Computed values

intermetallic Co2PtNi (Pmma), at p = 8 GPa by r2SCAN meta-GGA → net magnetic moment μ 1.20 μB/atom
intermetallic LuCo (R-3m) by DFT (PBEsol) → net magnetic moment μ 0.26 μB/atom
intermetallic Fe5Pt4 (I4/mmm), ferromagnetic configuration by DFT (PBEsol) → net magnetic moment μ 1.67 μB/atom
La2RuScSe6 (Fm-3m), at 1 GPa by DFT (PBEsol) (remark: doubtful) → net magnetic moment μ 0.05 μB/atom
cobalt oxyfluoride (P41212), up-up-down-down spin configuration by DFT-LDA → net magnetic moment μ 0.00 μB/atom
copper iron sulfide (P-4m2), with the lattice vectors of CuAlS2 by r²SCAN+SOC → net magnetic moment μ 1.10 μB/atom
intermetallic TaRhCoPt (Pmmm), uniaxial [001] strain of +1%, laterally clamped by r²SCAN-L → net magnetic moment μ 0.21 μB/atom
Ti2CrCoPt2Al2 (Pmmm), -0.75% uniaxial strain along [100] by r2SCAN meta-GGA (remark: doubtful) → net magnetic moment μ 0.13 μB/atom
plutonium monosilicide (Pnma) by PBEsol+SOC → net magnetic moment μ 2.58 μB/atom; vs experiment: saturation moment per atom 0.165 μB (saturation magnetisation)
Au2Ni2TeO6 (C2/m) by r2SCAN meta-GGA (remark: not the ground state) → net magnetic moment μ 0.36 μB/atom
Ta4RhFe3 (P4/mmm), +0.75% shear strain between [100] and [001] by DFT (PBEsol) → net magnetic moment μ 0.43 μB/atom
intermetallic CrFe2Ni5 (I4/mmm), (001) biaxial strain, ε∥ = -3%, ε⊥ = 0 by DFT (PBEsol) (remark: doubtful) → net magnetic moment μ 0.63 μB/atom